Simulation summary

compound & space group & case & functional & remark & mean atomic volume [Å³ per atom] & experimental value \\
\hline
WMoSi₄ & Cmmm, orthorhombic & +3% biaxial strain in the (100) plane & PET-OMAD-S (machine-learned potential) & - & 14 & - \\
YNbInC & P6₃mc, hexagonal & - & PBE & - & 19 & - \\
Fe & Fm3̄m, cubic & - & LDA & doubtful & 10 & volume 11.58 Å³/atom (diffraction) \\
Hf7V & P-6m2 & +1% biaxial strain in the (0001) plane & PET-OMAD-S (machine-learned potential) & - & 21 & - \\
Mo₃P & I4̄2m, tetragonal & - & r2SCAN & - & 14 & volume 14.46 Å³/atom (173 K, diffraction) \\
CdSnP₂ & R3m, rhombohedral & -1.5% uniaxial strain along [0001] & PBE & - & 27 & - \\
greenockite (CdS) & - & +2% uniaxial strain along [11-20] & PET-MAD-S 1.6 (machine-learned potential) & - & 25 & unstrained CdS (P63mc): volume 25.12 Å³/atom (diffraction) \\
TiVO₄ & Pnc2, orthorhombic & -2% uniaxial strain along [001] & PBEsol & - & 10 & - \\
Al4PAs3 & Pmm2 & +2% biaxial strain in the (001) plane & r²SCAN+D3(BJ) & - & 22 & - \\
CdHg₄Se₅ & Imm2, orthorhombic & - & LDA & - & 28 & - \\
Rb₅Ni₂FeO₆ & I4̄2d, tetragonal & - & PBE+U & - & 20 & - \\
VSO₃F & P2₁/c, monoclinic & - & PBE+U & - & 13 & - \\